MS2 predicts that ZnGeN2 (Ima2) has a computed band gap of 0.0 eV. Measurements on ZnGeN2 (Pna21) find a band gap of 3.2 eV (powder, diffuse reflectance at room temperature).

HSE06 predicts that SnZnO2 (R-3m) (at 12 GPa) has a computed band gap of 0.0 eV.

r²SCAN predicts that AgInPBr (I212121) (at 4 GPa) has a computed band gap of 1.0 eV.

LDA predicts that Ti2GeO6 (C2) has a computed band gap of 3.8 eV.

optB88-vdW gives Pt6PbSi2 (P-62m) (on the lattice of Pt6GeSi2) a computed band gap of 0.0 eV.

PBE predicts that Sc4In2AlN7 (R3m) (-0.75% uniaxial strain along [0001]) has a computed band gap of 1.0 eV.

LDA predicts that titanium dichloride (Fm-3m) has a computed band gap of 0.6 eV.

PBE predicts that CdCl2 (P-3m1) has a computed band gap of 3.5 eV. When CdCl2 (R-3m) is measured, the band gap is 6.4 eV (single crystal, near-normal-incidence reflectance).

PBEsol gives Ge2SiN4 (P2_1/m) (-0.75% biaxial strain in the (001) plane) a computed band gap of 3.0 eV.

PBEsol predicts that In2AlAs2Sb (P3m1) (-1.6% biaxial strain in the (0001) plane) has a computed band gap of 0.0 eV.

PBEsol predicts that Sc3GaN4 (C2/c) has a computed band gap of 0.6 eV.

LDA predicts that GaAl2B3N6 (P3m1) has a computed band gap of 3.5 eV.

optB88-vdW gives MoReS2Se2 (P-6m2) (-0.75% uniaxial strain along [11-20]) a computed band gap of 0.0 eV.

HSE06 predicts that HfSi5C6 (P3m1) has a computed band gap of 1.7 eV.

HSE06@PBE gives Cs2BaSnBr2Cl4 (I4/mmm) a computed band gap of 4.1 eV.

HSE06@PBE gives Cd3ZnSe2Te2 (P3m1) (-4.5% uniaxial strain along [0001]) a computed band gap of 0.9 eV.

PBE0@PBE gives Hg2ZnTe3 (C2) (+2% biaxial strain in the (001) plane) a computed band gap of 1.8 eV.

LDA gives TiV2NbO8 (Pm) (+3% uniaxial strain along [001]) a computed band gap of 0.0 eV.

PBE gives Mo3ReS5Se3 (Pm) (+1.5% biaxial strain in the (001) plane) a computed band gap of 0.0 eV.

WC predicts that TiTaCo6 (P4/mmm) (+4.5% biaxial strain in the (100) plane, other dimensions held) has a computed band gap of 0.0 eV.

GW (G0W0@PBE) predicts that tin disulfide (I-42d) has a computed band gap of 3.1 eV. As measured, SnS2 (2H polytype, hexagonal layered, P-3m1) has a band gap of 2.48 eV (single crystal, 0 K, FTIR optical absorption).

PBE0 gives GeSi3O8 (Immm) a computed band gap of 6.7 eV.

rev-vdW-DF2 predicts that NiSBr (Pmmn) (on the lattice of CrSBr) has a computed band gap of 0.0 eV.

PBEsol predicts that HfTi2V2N5 (R-3m) (+1.6% uniaxial strain along [0001]) has a computed band gap of 0.0 eV.